Computed values

hexagonal Ag1 Cu2 In2 Ni1 (P$\bar{6}$m2, hexagonal) | PET-OMat-S (machine-learned potential) | volume: 16 Å³ per atom
hexagonal Ni1 Pb1 Th1 (P$\bar{6}$2m, hexagonal) | PET-OMat-S (machine-learned potential) | volume: 23 Å³ per atom
orthorhombic Ba1 Nb2 O9 V2 (Cmc2$_{1}$, orthorhombic) | PBE+U | volume: 16 Å³ per atom
wurtzite mercury sulfide (P6$_{3}$mc, hexagonal) | PET-MAD-S 1.6 (machine-learned potential) | volume: 26 Å³ per atom; vs expt.: HgS (F-43m): volume 25.05 Å³/atom (diffraction)